Computed values

## anatase-type SnO2 (space group I41/amd), -1% uniaxial strain along [110]
HSE06@PBE results
calculated bandgap energy: 3.27 eV
observed: unstrained SnO2 (phase not stated): band gap = 3.6 eV (macroscopic bulk)

## RbKH4N2 (space group No. 6), uniaxial strain ∥ [100]: +1.5%, transverse dimensions constant
HSE06 results
calculated bandgap energy: 3.65 eV

## cadmium tin diphosphide (space group No. 156), P = 3 GPa
PET-OMat-S (machine-learned potential) results
atomic volume: 25.2 Å3/atom

## calcium hafnium tin oxide (Ca2HfSnO6) (space group No. 225), P = 4.5 GPa
r2SCAN results
calculated smallest direct gap: 4.740 eV

## vanadium iron cobalt germanide (VFeCoGe) (space group No. 216)
LDA results
magnetization M: 0.48 μB per atom
observed: VFeCoGe (alloy, Im-3m): saturation moment per atom = 0.4481 μB (100 K, magnetization isotherm to 3 T)

## TiSiC2 (space group No. 156), -0.5% (11-20) biaxial strain
PBEsol results
unit-cell edge length a: 3.185 Å
length of lattice vector c: 20.94 Å
crystallographic density Dx: 3.595 g cm⁻³
⟨dNN⟩: 1.925 Å
d_min(Ti–first shell): 1.968 Å
distance from Ti to its farthest first-shell neighbor: 2.079 Å

## tetragonal zirconium oxide
BLYP results
calculated smallest direct gap: 4.149 eV
observed: ZrO2 (tetragonal, P42/nmc): smallest direct gap = 5.87 eV (film, nanostructure, 5 nm layers in Al2O3 nanolaminate, Al2O3 absorption subtracted, optical transmission and reflection)

## neodymium copper oxide (space group No. 69)
r2SCAN results
remark: doubtful: the result may have an error that comes from the set-up or the analysis
max. atomic spin moment ms: 2.870 μB
observed: Nd2CuO4 (I4/mmm): ordered moment = 1.3 μB (for Nd, 0.4 K, neutron diffraction)

## ordered Hf0.25Zr0.75N (space group No. 65)
r2SCAN results
unit-cell edge length a: 6.469 Å
cell parameter along the b axis: 9.141 Å
length of lattice vector c: 3.228 Å
crystallographic density Dx: 8.842 g cm⁻³
⟨dNN⟩: 2.264 Å
d_min(Zr–first shell): 2.285 Å

## boron monophosphide (space group No. 42)
PBEsol results
calculated bandgap energy: 0.00 eV
observed: BP (F-43m): band gap = 2.0 eV (300 K)

## ordered MgS0.6Se0.4 (space group No. 160)
PET-MAD-S 1.6 (machine-learned potential) results
elastic constant C44: 16.10 GPa

## GeSnO4 (space group P-4m2)
PBE results
formation enthalpy: -1.23 eV/atom

## Sn6O (space group P-31m), at 2 GPa
GFN1-xTB (tight binding) results
atomic volume: 17.9 Å3/atom

## Ga2NP (space group R3m)
PBE+D2 results
calculated bandgap energy: 0.00 eV

## In3AlGa2P3As3 (space group P31m), -1% biaxial strain in the (0001) plane
PBE results
atomic volume: 24.6 Å3/atom

## ordered Ge0.375Si0.625 (space group No. 8), uniaxially strained by -1.5% along [100]
PBEsol results
remark: without LO-TO splitting
highest phonon wavenumber at q = 0 (without LO–TO splitting): 490 cm⁻¹

## La4O4SSe (space group No. 10)
PBE results
formation enthalpy: -3.20 eV/atom

## lanthanum gallium oxide (space group No. 74), uniaxially strained by -0.75% along [001]
PBE+D3 results
atomic volume: 12.1 Å3/atom
observed: unstrained LaGaO3 (Pnma): volume = 11.78 Å³/atom (diffraction)

## GaAl4P4As (space group No. 160)
r2SCAN results
calculated smallest direct gap: 2.271 eV

## niobium monophosphide (space group No. 187)
r2SCAN results
remark: doubtful: it includes the strain energy of another functional's geometry
relative total energy (I41md phase taken as zero): 5.98 meV/atom

## CoNiCuAl3 (space group P4mm)
PET-OMat-S (machine-learned potential) results
remark: without LO-TO splitting
highest phonon wavenumber at q = 0 (without LO–TO splitting): 353 cm⁻¹

## TiTa2NbSi8 (space group Pmm2)
PW91 results
atomic volume: 15.0 Å3/atom

## indium aluminum oxide (InAlO3) (space group No. 155), keeping the InGaO3 lattice
HSEsol results
calculated smallest direct gap: 3.564 eV

## potassium sodium magnesium fluoride (KNaMgF4) (space group No. 107), -3.6% (001) biaxial strain
mBJ results
remark: doubtful
reciprocal of the direction-averaged inverse hole effective mass: 6.512 m0

## In4TeSeS2 (space group Fmm2)
MACE-MPA-0 (machine-learned potential) results
wavenumber of the lowest-lying optical phonon at the Brillouin zone centre (negative if imaginary): -39.57 cm⁻¹

## ordered Al0.5Ga0.5P (space group No. 115), uniaxially strained by -0.75% along [110]
PBEsol results
wavenumber of the lowest-lying optical phonon at the Brillouin zone centre (negative if imaginary): 115.5 cm⁻¹

## CoPdGe2 (space group P21)
revPBE results
average DOS within approximately ±0.2 eV of the Fermi level: 0.508 states/eV per atom

## MnHg2Pb2 intermetallic (space group No. 69)
PBE results
magnetization M: 0.53 μB per atom

## tin platinum sulfide (SnPtS4) (space group No. 12)
optB88-vdW results
me*: 0.42 m0

## TiHf2SiO8 (space group Pm)
r2SCAN results
calculated smallest direct gap: 2.367 eV

## SnSi3O8 (space group R3m)
HSE06 results
calculated bandgap energy: 5.06 eV

## W2Mo2Ge3Si5 (space group No. 6)
PET-MAD-S 1.6 (machine-learned potential) results
atomic volume: 13.9 Å3/atom